{"compound": "InAl3As4", "space_group": "P-43m", "method": "r2SCAN", "average volume per atom [Å³/atom]": 24.1}
{"compound": "VHfF6", "space_group": "Fm-3m", "measured": "volume = 16.25 Å³/atom (diffraction)", "method": "r2SCAN", "average volume per atom [Å³/atom]": 16.8}
{"compound": "CuMn2", "space_group": "Fddd", "method": "r2SCAN", "average volume per atom [Å³/atom]": 13.5}
{"compound": "Ga2GeTe4", "space_group": "P-3m1", "method": "r2SCAN+rVV10", "average volume per atom [Å³/atom]": 30.9}
{"compound": "In3YN4", "space_group": "P3m1", "method": "r2SCAN", "average volume per atom [Å³/atom]": 15.4}
{"compound": "SnPdFeGeS4", "space_group": "P1", "method": "r2SCAN+rVV10", "average volume per atom [Å³/atom]": 23.1}
{"compound": "Ir9Os3Fe4", "space_group": "Pm-3n", "method": "r2SCAN", "average volume per atom [Å³/atom]": 13.7}
{"compound": "FeGa2Sn", "space_group": "Pm", "method": "r2SCAN", "average volume per atom [Å³/atom]": 20.5}